Q: What does r2SCANh give for rhombohedral PbS₂O₆ (R-3)?
A: The magnetic moment is 0.00 μ_B/atom.

Task: estimate the HSE result for ZnGeF6 (P42nm).
Answer: magnetic moment 0.00 μ_B/atom

Task: estimate the GGA-PBE result for hexagonal HfNiGa (P-62m).
Answer: shear elastic modulus 82.3 GPa and Young's modulus 208 GPa

Q: What does r²SCAN give for tetragonal Na₃BN₂ (P4₂/mnm)?
A: The average volume per atom is 13.8 Å³/atom.
Experimentally, Na3BN2 (P21/c) has a volume of 13.87 Å³/atom (diffraction).

Q: What does r²SCAN give for PbPtTe (P213)?
A: The magnetic moment is 0.00 μ_B/atom.

Task: estimate the HSEsol result for monoclinic Cu₂SiS₃ (Cc).
Answer: theoretical E_g^dir 2.57 eV, density ρ 4.04 g cm⁻³ and energy relative to competing phases -38 meV per atom
In the lab, Cu2SiS3 (Cc) shows a band gap of 2.56 eV (powder) and a density of 3.9 g/cm³ (monoclinic, low-temperature modification, experimental density).

Task: estimate the r²SCAN result for LuMn5Bi6 (P-31m).
Answer: highest magnetic moment on any atom 4.27 μB, magnetization 0.76 T, magnitude of the spin polarisation P at the Fermi energy 59 % and FM stabilisation energy against the most favourable competing order 104 meV per magnetic atom

Task: estimate the r²SCAN result for hexagonal Ba₃Al₂Ge₃ (P-62m).
Answer: average volume per atom 31.2 Å³/atom

Q: What does r²SCAN give for Na2BeO2 (Ibam)?
A: The magnetic moment is 0.00 μ_B/atom.

Q: What does r²SCAN give for monoclinic KNi₃CrO₈ (Cm)?
A: The density ρ is 5.04 g cm⁻³, the energy relative to competing phases is 73 meV per atom, the cohesive energy (E_coh) is 4.56 eV per atom and the DOS at the Fermi level is 0.30 per eV per atom.

Q: What does r²SCAN give for rhombohedral LuFeO₃ (R3c)?
A: The density ρ is 8.05 g cm⁻³, the energy relative to competing phases is 41 meV per atom and the cohesive energy (E_coh) is 6.24 eV per atom.
In experiments on LuFeO3 (Pnma), the density is 8.46 g/cm³ (single crystal, X-ray density, X-ray diffraction).

Q: What does a study of an altermagnet's splitting in HSE06 (with r2SCAN's k-mesh correction) give for orthorhombic SmCuO₃ (Pnma) (remark: from a coarse k-mesh)?
A: The mean AM spin splitting at the HSE06 level is 0.014 eV.

Task: estimate the r2SCAN+rVV10 result for monoclinic AgFeCrF₇ (Cc).
Answer: theoretical E_g^dir 1.37 eV

Q: What does HSE give for monoclinic Cs₂RaSrI₆ (P2₁/c)?
A: The theoretical bandgap is 4.97 eV.

Task: estimate the r2SCAN+U result for rhombohedral CoZrBr₆ (R3) (remark: the magnetic order is undecided).
Answer: magnetic moment 0.00 μ_B/atom

Task: estimate the r²SCAN result for orthorhombic Ac₂InSe₄I (Pbam).
Answer: density ρ 7.00 g cm⁻³, energy relative to competing phases 80 meV per atom and cohesive energy (E_coh) 4.29 eV per atom